Task: estimate the PBEsol result for C in Fd-3m (+2% biaxial strain in the (001) plane).
Answer: average electron effective mass 0.39 m0
Measurements on unstrained C (diamond, Fd-3m) find an electron mass of 0.386 m_e (single crystal, conductivity, time-resolved cyclotron resonance).

Q: What does PBEsol give for cubic TiC (remark: without LO-TO splitting)?
A: The ω_max(Γ) is 541 cm-1.

Task: estimate the PBEsol result for AgMo₃ intermetallic in P4/mmm.
Answer: formation energy from the elements 0.42 eV atom⁻¹

Task: estimate the PBEsol result for rock-salt RbCl in Fm3̄m.
Answer: average volume per atom 35.0 Å³/atom
When it is measured, the volume is 35.60 Å³/atom (diffraction).

Task: estimate the PW91 result for 4H-ZnS (input structure in space group P63mc).
Answer: calculated minimum direct band gap 2.196 eV
Experiment gives it a band gap of 3.85 eV (4H).

Task: estimate the SevenNet-l3i5 (machine-learned potential) result for TiMoCo₆ intermetallic in P6̄m2.
Answer: formation energy from the elements -0.20 eV atom⁻¹

Task: estimate the r2SCAN+SOC result for TiTaAg₂ intermetallic in P6̄m2 (remark: doubtful).
Answer: Fermi velocity averaged over the Fermi surface 2.936 10⁵ m/s

Task: estimate the PET-OMAD-S (machine-learned potential) result for the potassium cadmium antimonide KCdSb in P4/nmm.
Answer: average volume per atom 31.0 Å³/atom

Q: What does RPBE give for B3 ZnO?
A: The calculated band gap is 0.66 eV.
In the lab, ZnO (F-43m) shows a band gap of 3.27 eV (zinc blende).

Task: estimate the r2SCAN result for NiMo intermetallic in Pm3̄m (lattice parameters set to WMo values).
Answer: total magnetic moment per atom 0.63 μB/atom

Q: What does r2SCAN give for bcc Ba?
A: The average volume per atom is 65.3 Å³/atom.
In the lab, it shows a volume of 62.50 Å³/atom (5 K, diffraction).

Q: What does LDA give for 2H-NbLiS₂?
A: The directional harmonic mean hole mass ⟨1/mh*⟩⁻¹ is 0.567 m0.

Q: What does PBE give for strontiofluorite (SrF₂) (under 3 GPa pressure)?
A: The average volume per atom is 16.1 Å³/atom.
In experiments on SrF2 (Fm-3m) at ambient pressure, the volume is 15.54 Å³/atom (diffraction).

Q: What does PBEsol give for WSiC₂ in P3m1?
A: The lowest zone-centre optic mode frequency (negative when imaginary) is 147.4 cm-1.

Q: What does BLYP give for Al₂BAs₃ in P3m1?
A: The average volume per atom is 21.7 Å³/atom.

Q: What does PBEsol give for the cesium potassium iodide CsKI₂ in P4/mmm?
A: The average volume per atom is 50.5 Å³/atom.